Calculated properties

crystal & symmetry & case & experiment & method & remark & ω_max(Γ) [cm⁻¹] \\
\hline
B2 AlPd & Pm-3m & - & - & PET-OMAD-S (machine-learned potential) & without LO-TO splitting & 236 \\
TaTe4 & P4/mcc, No. 124 & -3.6% biaxial (001) strain at constant perpendicular cell length & - & PET-MAD-S 1.6 (machine-learned potential) & without LO-TO splitting & 170 \\
V4Li2O11 & C2/m, No. 12 & - & - & SevenNet-0+D3(BJ) (machine-learned potential) & without LO-TO splitting & 1023 \\
Y2O3 & R-3c, No. 167 & - & Y2O3 (Ia-3): highest zone-centre phonon 592 cm⁻¹ (powder, Raman) & PET-MAD-S 1.6 (machine-learned potential) & without LO-TO splitting & 581 \\